Calculated properties

With PBE, we obtain for cubic BAs (F-43m) (+2% biaxial strain in the (001) plane) a volume of 14.4 Å³/atom. In experiments on unstrained BAs (F-43m), the volume is 13.63 Å³/atom (diffraction).
Calculations on WAlB (Cmcm) with TPSS yield a density of states within about 0.2 eV of the Fermi level of 0.202 states/eV per atom.
Calculations on YZn (Pm-3m, no. 221) (same cell size and shape as YCd) with BLYP yield a density of states within about 0.2 eV of the Fermi level of 1.236 states/eV per atom and a mean Fermi velocity of 2.976 10⁵ m/s.
With LDA, we obtain for TaAgCo2 (P4/mmm, no. 123) (same cell size and shape as TaRuCo2) (remark: doubtful) a density of states within about 0.2 eV of the Fermi level of 0.286 states/eV per atom.
Calculations on Li3Al2 (R-3m, no. 166) with PBEsol yield a bulk modulus of 40 GPa.
Calculations on InGaP2 (P3m1, no. 156) with LAK yield a volume of 23.8 Å³/atom.
With GFN1-xTB (tight binding), we obtain for In2GaP2As (I-4m2, no. 119) a volume of 25.2 Å³/atom.
Calculations on L10 PtZn (P = 2.5 GPa) with optB88-vdW (remark: without LO-TO splitting) yield a highest zone-center phonon frequency of 197 cm-1.
With PBEsol, we obtain for zinc-blende InP a hole mass (harmonic mean over directions) of 0.111 m_e, a shear modulus (Hill average) of 32.29 GPa, a Young's modulus (Hill average) of 83.47 GPa, an elastic constant C11 of 94.86 GPa and an elastic constant C12 of 53.16 GPa. Measurements on it find a hole mass of 0.6 m_e (zincblende), a shear modulus of 34 GPa, a Young's modulus of 86 GPa, a C11 of 102.2 GPa (single crystal, 298 K) and a C12 of 57.6 GPa (single crystal, 298 K).
Calculations on GaAlO3 (R3m, no. 160) (+0.5% isotropic strain within the (0001) plane) with GW (G0W0@PBE) yield a calculated smallest direct gap of 3.851 eV. When GaAlO3 (alloy, R-3c) is measured, the band gap is 6.45 eV (film, XPS energy-loss onset).
Calculations on ScAu2 (I4/mmm, no. 139) with PBEsol (remark: without LO-TO splitting) yield a highest zone-center phonon frequency of 220 cm-1.
With PET-MAD-S 1.6 (machine-learned potential), we obtain for L12 NbRh3 a formation energy of -0.58 eV/atom.
Calculations on hexagonal ReB2 (P63/mmc, no. 194) (P = 12 GPa) with PBEsol yield a change in volume of -3.162 %.
Calculations on face-centered cubic Hf with SCAN yield a density of states within about 0.2 eV of the Fermi level of 1.378 states/eV per atom and a mean Fermi velocity of 4.823 10⁵ m/s.
Calculations on CaC2-type YC2 (applied [001]–[100] shear of +0.75%) with LDA yield a calculated band gap of 0.00 eV. Measurements on unstrained YC2 (CaC2 type (C11a), body-centred tetragonal, I4/mmm) find a band gap of 0 eV (a metal, no gap).
With vdW-DF-cx, we obtain for SnSi3 (P3m1, no. 156) a calculated band gap of 0.00 eV.